First-principles data

We ran TASK on a neutral Se vacancy (site 2 of 4) in Se2S in P1 (36-atom cell) and found that its calculated largest Eg near the Fermi energy is 1.841 eV and its calculated energy gap between occupied and unoccupied states is 1.841 eV.
When Zr₂PtGeSi in No. 12 is calculated with r2SCAN, the density of states within about 0.4 eV of the Fermi energy is 0.442 states/eV per atom, the Voigt–Reuss–Hill shear modulus is 75.38 GPa, the VRH-averaged elastic modulus E is 196.2 GPa, the ν_VRH is 0.301, the isotropic aggregate VP is 5.401 km/s and the vt (polycrystal) is 2.880 km/s.
When K₂SnZrSe₄ in No. 10 is calculated with r²SCAN+rVV10, the calculated energy gap between occupied and unoccupied states is 0.050 eV.
We ran PBEsol on Ta₄Nb₅ in No. 164 (remark: without LO-TO splitting) and found that its ω_max(Γ) is 202 cm⁻¹.
When undoped Ga2S3 (monoclinic, Cc) is measured, the band gap is 3.05 eV (single crystal, 300 K, thermoreflectance). When Rh incorporated on the Ga sublattice (site 2 of 2) in monoclinic Ga₂S₃ in No. 9 (sublattice concentration 1/12) is calculated with HSE06 (remark: doubtful), the calculated largest Eg near the Fermi energy is 1.188 eV.
When a MgB₂S₄(101) slab in No. 87 (12.3 Å slab) is calculated with r²SCAN+D3(BJ)-ATM, the ionization potential (IP) is 6.41 eV.
When PbInGaO₄ in No. 74 is calculated with HSE06, the E_form is -1.52 eV/atom.
We ran HSE06 on the (001) surface of NaCdAs in Pnma (12.0 Å film) and found that its calculated band-gap energy is 0.48 eV.
We ran r2SCAN on Ti₉FeAu₁₇ in No. 107 and found that its a is 10.25 Å and its c is 8.524 Å.
When CaMg₃La₂Pt₄ in No. 21 is calculated with PBEsol, the bulk elastic modulus is 85 GPa.
We ran r2SCAN on a CoNiCu(100) slab in No. 129 (4.9 Å slab) (remark: doubtful: it includes the strain energy of another functional's geometry) and found that its surface energy σ is 2.30 J/m2.
When neutral antisite Y on the Mg sublattice in MgY₂N in No. 194 (32 atoms/cell) is calculated with PBEsol, the density of states within about 0.4 eV of the Fermi energy is 0.875 states/eV per atom.